DFT results

Task: estimate the DFT-PBEsol result for trigonal MoCrSi₂C₄ (P3m1) (on the lattice of NbMoSi2C4).
Answer: nearest-neighbor distance averaged over all atoms 1.948 Å and mean Cr-site bond distance (CN = 4) 1.956 Å

Q: What does DFT-PBEsol give for trigonal CoFe₂La₆Ba₃ (P-31m)?
A: The DOS near E_F (about ±0.4 eV) is 1.121 states/eV per atom, the shear modulus (VRH average) is 9.33 GPa, the VRH Young's modulus is 24.55 GPa, the c11 is 46.11 GPa, the c12 is 18.01 GPa and the c13 is 12.63 GPa.

Task: estimate the HSE06+D3(BJ) result for orthorhombic nitrosyl fluoride (P2₁2₁2₁) (remark: doubtful: it relaxed to a cell whose proportions differ from the given one's by over 8%).
Answer: calculated lowest direct bandgap 5.506 eV, shear modulus (VRH average) 1.87 GPa, VRH Young's modulus 4.91 GPa and ν (Hill average) 0.312

Q: What does DFT-r2SCAN give for monoclinic TiLi₂Na₂S₂O₂ (C2/m) (at 4 GPa)?
A: The energy at which optical absorption first reaches 10 per micrometre is 2.034 eV, the R(589 nm) is 25.24 %, the real part of the complex refractive index at 589 nm is 2.878, the optical constant k at λ = 589 nm is 0.600, the real part of the complex refractive index at 193 nm is 1.771 and the optical constant k at λ = 193 nm is 1.078.

Q: What does PET-OMat-S (machine-learned potential) give for hexagonal ordered Cs₂Rb₀.₅K₀.₅As (P-62m)?
A: The bulk modulus B is 10 GPa.

Task: estimate the HSE03 result for orthorhombic WRuO₅ (Amm2).
Answer: calculated energy gap 0.00 eV

Q: What does PET-MAD-S 1.6 (machine-learned potential) give for rhombohedral Ga₃Ra₂BaSi₃H₃ (R3)?
A: The formation energy per atom is -0.41 eV/atom.

Task: estimate the SevenNet-l3i5 (machine-learned potential) result for orthorhombic Mg₆AuCu₃ (Amm2).
Answer: lowest zone-center optical phonon frequency (negative if imaginary) 50.60 cm^-1

Task: estimate the r²SCAN+rVV10 result for Ir3Te4 (R-3m).
Answer: formation energy per atom -0.09 eV/atom

Q: What does DFT-PBEsol give for cubic GaNiPdSc (F-43m)?
A: The cell volume per atom is 14.5 Å³ per atom.

Task: estimate the vdW-DF2 result for tetragonal Sn₂Y₃Mg (P4/mmm) (on the lattice of MgY3Ga2).
Answer: DOS near E_F (about ±0.2 eV) 0.570 states/eV per atom

Q: What does DFT-r2SCAN give for cubic GaCo₂Ti (Fm-3m)?
A: The bulk modulus B is 189 GPa.

Task: estimate the SevenNet-0 (machine-learned potential) result for hexagonal WMnC₂ (P6₃/mmc).
Answer: shear modulus (VRH average) 101.0 GPa, VRH Young's modulus 272.9 GPa, c11 408.0 GPa, c12 246.8 GPa, c13 231.0 GPa and c33 546.1 GPa

Q: What does DFT-HSE06 give for monoclinic HgAu₂SiSSe₃ (Cm) (remark: doubtful: it relaxed to a cell whose proportions differ from the given one's by over 8%)?
A: The formation energy per atom is -0.24 eV/atom.

Q: What does N12 give for tetragonal Al₂CoPt₂MnTi₂ (P-4m2)?
A: The DOS near E_F (about ±0.2 eV) is 0.651 states/eV per atom, the spin polarisation of the electronic states near the Fermi level is -17.73 % and the largest on-site spin moment is 0.912 μB.

Task: estimate the DFT-r2SCAN result for RhSi (C2/m).
Answer: cell volume per atom 13.0 Å³ per atom
Experimentally, RhSi (P21/c) has a volume of 13.04 Å³/atom (diffraction).